formula & symmetry & case & method & remark & result & expt. \\
\hline
LiNi4Au2Cd & Pmmm & on the lattice of LiPt4Au2Cd & LDA & doubtful & density of states within about 0.2 eV of the Fermi level 1.183 states/eV per atom & - \\
Ti3Co2Ni2Si5 & Pmm2 & +3% biaxial strain in the (001) plane & PBEsol & - & density of states within about 0.4 eV of the Fermi level 0.469 states/eV per atom & - \\
PbZrO₃ & No. 38 & - & SevenNet-0 (machine-learned potential) & without LO-TO splitting & highest zone-center phonon 518 cm-1 & - \\
Zr₂CS MAX phase & - & +2.4% equibiaxial strain in (112̄0) & r2SCAN & - & lattice constant a 3.478 Å; lattice constant c 12.50 Å; density 5.856 g/cm³; mean distance to the nearest neighbour 2.431 Å; shortest distance from C to its first shell of neighbours 2.330 Å; longest distance from C to its first shell of neighbours 2.374 Å & unstrained Zr2CS (P63/mmc): a = 3.412, c = 12.145 Å (powder XRD), density = 6.2 g/cm³ (theoretical density from lattice parameters) \\
GeSiN₂O & No. 8 & under biaxial strain of +2% in the (001) plane, other dimensions fixed & HSE06@PBE & - & calculated smallest direct gap 4.856 eV & - \\
Cu₂InGaO₄ & No. 164 & - & LDA+U & - & electron effective mass 0.38 m_e & - \\
KTaO₃ & No. 221 & - & r2SCAN & - & volume 12.8 Å³/atom & volume = 12.69 Å³/atom (298 K, diffraction) \\
GaAl3As4 & Pmm2 & - & PBEsol & - & volume 22.0 Å³/atom & - \\